Calculated properties

HSE06+D3 run on ordered In0.5Ga0.5O2H (P21/m) finished: computed VBM–CBM gap = 4.47 eV
DFT-HSE06 run on W7Te2S12 (Cm) finished: computed VBM–CBM gap = 1.52 eV
DD-r²SCANH with spin-orbit coupling run on Ga2ZnCu3Si5AsP12 (P1) finished: computed VBM–CBM gap = 1.41 eV
evGW0 run on Na2Se (P63/mmc) finished: computed VBM–CBM gap = 4.06 eV
DFT-HSE06 run on Nb8Cu2O21 (C2/m) finished: computed VBM–CBM gap = 2.28 eV; vs measured: band gap = 1.65 eV (powder, UV-vis diffuse reflectance)
DFT-PBEsol run on Sr2Cu(AsO4)2 (C2/m) finished: computed VBM–CBM gap = 0.88 eV
DD-RSH-CAM with spin-orbit coupling run on Ti2BiNaO6 (I4mm) finished: computed VBM–CBM gap = 4.47 eV; vs measured: Bi0.5Na0.5TiO3 (rhombohedral perovskite, R3c): band gap = 3.07 eV (powder, UV-vis absorption)
DFT-HSE06 run on Ba2NiTiO6 (R3m) finished: computed VBM–CBM gap = 2.70 eV
DFT-r2SCAN run on Sn2InCuCo2Ta2Hf (P3m1) finished: computed VBM–CBM gap = 0.77 eV
DFT-r2SCAN run on ordered ZrW1.25Mo0.75 (R-3m) finished: computed VBM–CBM gap = 0.00 eV
DFT-r2SCAN run on Cu5SeS3 (R3m) finished: computed VBM–CBM gap = 0.00 eV
DFT-HSE06 run on GeSi3 (P-3m1) finished: computed VBM–CBM gap = 0.41 eV